[PET-OMat-S (machine-learned potential)] anatase TiO2 (I41/amd), -1% biaxial strain in the (001) plane (remark: without LO-TO splitting): highest optical phonon frequency at Γ = 627 cm⁻¹; vs expt.: unstrained TiO2 (anatase, I41/amd): highest zone-centre phonon = 639 cm⁻¹ (powder, Raman)
[PET-OMAD-S (machine-learned potential)] B3Ga2P6Sc (P3m1) (remark: without LO-TO splitting): highest optical phonon frequency at Γ = 719 cm⁻¹
[PET-MAD-S 1.6 (machine-learned potential)] AsB3NP (P3m1) (remark: without LO-TO splitting): highest optical phonon frequency at Γ = 1011 cm⁻¹
[SevenNet-0 (machine-learned potential)] GeTe, two-dimensional (2D) nanosheet, both in-plane lattice constants changed by +0.5% (remark: without LO-TO splitting): highest optical phonon frequency at Γ = 145 cm⁻¹
[vdW-DF-C09] SnReS4 (P-6m2) (remark: without LO-TO splitting): highest optical phonon frequency at Γ = 394 cm⁻¹
[PET-OMat-S (machine-learned potential)] ordered Sc0.5Al0.5N (R-3m), -1% equibiaxial strain in (11-20) (remark: without LO-TO splitting): highest optical phonon frequency at Γ = 678 cm⁻¹
[rSCAN] SiGe (Pmma), -2% biaxial strain in the (010) plane (remark: without LO-TO splitting): highest optical phonon frequency at Γ = 513 cm⁻¹; vs expt.: Si0.5Ge0.5 (diamond-type random alloy, Fd-3m): highest zone-centre phonon = 490 cm⁻¹ (film, 300 K, Raman scattering)
[SevenNet-l3i5 (machine-learned potential)] F6RuTl3 (Fm-3m) (remark: without LO-TO splitting): highest optical phonon frequency at Γ = 467 cm⁻¹
[SevenNet-0 (machine-learned potential)] Hf2N7Ti2Zr3 (C2/m) (remark: without LO-TO splitting): highest optical phonon frequency at Γ = 562 cm⁻¹
[GGA-PBE] Ge2SSe, sheet, +1% biaxial strain in its plane (remark: doubtful: it relaxed to a cell whose proportions differ from the given one's by over 8%; without LO-TO splitting): highest optical phonon frequency at Γ = 301 cm⁻¹
[GGA-PBE] Ge5Si (P3m1) (remark: without LO-TO splitting): highest optical phonon frequency at Γ = 381 cm⁻¹
[PBE+D3(BJ)] CuGaCl4 (P2/m) (remark: without LO-TO splitting): highest optical phonon frequency at Γ = 304 cm⁻¹
[GGA-PBE] AsBiN2Sr6 (Fm-3m) (remark: without LO-TO splitting): highest optical phonon frequency at Γ = 382 cm⁻¹
[SevenNet-l3i5 (machine-learned potential)] Ge2Nb (I4/mmm) (remark: without LO-TO splitting): highest optical phonon frequency at Γ = 234 cm⁻¹
[PET-OMAD-S (machine-learned potential)] In3N6Sc2Y (P3m1) (remark: without LO-TO splitting): highest optical phonon frequency at Γ = 605 cm⁻¹
[GGA-PBE] CN2Sr (R-3m), lattice fixed to that of CaCN2 (remark: without LO-TO splitting): highest optical phonon frequency at Γ = 2139 cm⁻¹